Simulation summary

BeHg₄STe₄ [Cm] / PBEsol / volume 30.0 Å³ per atom
Al₃Pt₂Sr₂ [C2/m] / PBEsol / volume 21.7 Å³ per atom
AsGe₃P₂ [C2/m] / MACE-MPA-0+D3(BJ) (machine-learned potential) / volume 21.7 Å³ per atom
MgAgCl3 [P21/m] / PBEsol / volume 23.2 Å³ per atom
AuCuNi₂Te₈ [C2/m] / r2SCAN / volume 24.9 Å³ per atom
Ir₂La₃PtSn₃ [P6̄2m] / r2SCAN / volume 23.3 Å³ per atom
AsLi₂S₂Se₂Tl [Fmm2] / SevenNet-0 (machine-learned potential) (remark: doubtful: it relaxed to a cell whose proportions differ from the given one's by over 8%) / volume 24.5 Å³ per atom
La3Pd4Ga4 [Immm] / PBEsol / volume 20.7 Å³ per atom
Ag₂S₄SiZn [C2] / r2SCAN / volume 20.8 Å³ per atom
CeCoGe [P4/nmm] / SevenNet-l3i5 (machine-learned potential) / volume 19.2 Å³ per atom [observed: volume = 19.90 Å³/atom (diffraction)]
Cd₂MgO₈Zn₅ [Pm] / r2SCAN / volume 12.9 Å³ per atom
BiFeSc₄ [C2/c] / PBEsol / volume 22.0 Å³ per atom
BaGa₄Pd₂Rh [R3̄m] / MACE-MPA-0 (machine-learned potential) / volume 19.9 Å³ per atom
NiScSn [P6̄2m] / MACE-MPA-0 (machine-learned potential) / volume 18.0 Å³ per atom [observed: NiScSn (Pnma): volume = 18.03 Å³/atom (diffraction)]
zirconium monotelluride [P4/nmm] / rVV10 / volume 26.3 Å³ per atom [observed: ZrTe (P-6m2): volume = 23.68 Å³/atom (diffraction)]
CrP₂Ru [Pmc2₁] / PBEsol / volume 12.4 Å³ per atom